{"compound": "Sr2FeO2F2", "space_group": "I4/mmm", "method": "HSE06", "volume per atom [Å3/atom]": 14.9}
{"compound": "AlN", "space_group": "R3m", "system": "-0.8% [0001] uniaxial strain", "method": "r²SCAN", "volume per atom [Å3/atom]": 10.3, "measured": "unstrained AlN (P63mc): volume = 10.43 Å³/atom (diffraction)"}